Calculated properties

Task: estimate the PBEsol result for MgBe2Te3 [Cc].
Answer: volume per atom 25.4 Å3/atom

Q: What does r2SCAN give for Fe5CoPd4 [Pmmm]?
A: The volume per atom is 13.3 Å3/atom.

Q: What does PBEsol give for SrCuAs [P-6m2]?
A: The volume per atom is 21.8 Å3/atom.

Task: estimate the PBEsol result for AlGa3AsSb3 [Cm].
Answer: volume per atom 27.3 Å3/atom

Q: What does MACE-MPA-0+D3(BJ) (machine-learned potential) give for Y6S3Te2Se4 [P1]?
A: The volume per atom is 28.0 Å3/atom.

Task: estimate the SevenNet-l3i5+D3(BJ) (machine-learned potential) result for InGaTe3 [Cmc21].
Answer: volume per atom 31.4 Å3/atom

Task: estimate the PET-OMat-S (machine-learned potential) result for Ca2Zn7Cu5Ge4 [Fmm2].
Answer: volume per atom 16.4 Å3/atom

Task: estimate the MACE-MPA-0 (machine-learned potential) result for In3SbTe2 [Immm].
Answer: volume per atom 30.0 Å3/atom

Q: What does PBEsol give for Hf3Ag2 [I4/mmm]?
A: The volume per atom is 19.3 Å3/atom.

Q: What does r2SCAN+rVV10 give for VMo6 [R-3m]?
A: The volume per atom is 15.2 Å3/atom.

Task: estimate the PBEsol result for Ta4NbMo5 [P4/mmm].
Answer: volume per atom 16.3 Å3/atom

Task: estimate the PBEsol result for Hf4Zr4Ir4CoNi3 [P-43m].
Answer: volume per atom 16.5 Å3/atom

Q: What does N12 give for BaCu2InSeS3 [Cm]?
A: The volume per atom is 22.4 Å3/atom.

Q: What does r2SCAN give for Yb2Ni4SnPb [P4/mmm] (remark: doubtful)?
A: The volume per atom is 17.3 Å3/atom.

Q: What does PBEsol give for Sr5Ta2Sb2O15 [P3m1]?
A: The volume per atom is 13.3 Å3/atom.

Task: estimate the r2SCAN result for LiNaPb2Br4Cl2 [P1].
Answer: volume per atom 29.9 Å3/atom

Q: What does HSE06 give for FeCoSi [Pnma]?
A: The volume per atom is 11.5 Å3/atom.

Q: What does SevenNet-0 (machine-learned potential) give for Mg2PtH4 [Fmmm] (remark: doubtful: it relaxed to a cell whose proportions differ from the given one's by over 8%)?
A: The volume per atom is 9.0 Å3/atom.

Task: estimate the BEEF-vdW result for CoAl3 [P63/mmc].
Answer: volume per atom 14.1 Å3/atom

Q: What does PET-MAD-S 1.6 (machine-learned potential) give for Cs2Ca2H2Cl3F [Fmmm]?
A: The volume per atom is 25.5 Å3/atom.

Task: estimate the PET-OMat-S (machine-learned potential) result for Ag3PtAu4Al8 [P1].
Answer: volume per atom 17.3 Å3/atom

Task: estimate the PBEsol result for Li3AgCd2Ge2Se6Te2 [P1].
Answer: volume per atom 25.7 Å3/atom

Q: What does PET-OMAD-S (machine-learned potential) give for SrCa3Ag8 [C2]?
A: The volume per atom is 22.8 Å3/atom.

Task: estimate the PET-MAD-S 1.6 (machine-learned potential) result for MgCuS2 [P3m1].
Answer: volume per atom 20.0 Å3/atom

Q: What does r2SCAN give for Cu8Se [I4/mmm]?
A: The volume per atom is 12.3 Å3/atom.

Task: estimate the HSE06 result for Ag2SnSe2Te [Cmc21].
Answer: volume per atom 30.0 Å3/atom

Task: estimate the PBEsol result for Ti2NiPd5 [I4/mmm].
Answer: volume per atom 14.0 Å3/atom

Task: estimate the PBEsol result for Cu7Au [P-6m2].
Answer: volume per atom 12.2 Å3/atom

Task: estimate the MACE-MPA-0 (machine-learned potential) result for Pd5Ag3 [Fmmm].
Answer: volume per atom 16.4 Å3/atom

Task: estimate the MACE-MPA-0 (machine-learned potential) result for SrCaCo4B4 [F222].
Answer: volume per atom 12.8 Å3/atom

Q: What does PET-OMat-S (machine-learned potential) give for Y3NiLiCuAl3 [P-62c]?
A: The volume per atom is 19.4 Å3/atom.

As measured, Nb5Pd4As4 (I4/m) has a volume of 15.89 Å³/atom (diffraction).
Q: What does r2SCAN give for Nb5Pd4As4 [I4/m]?
A: The volume per atom is 16.2 Å3/atom.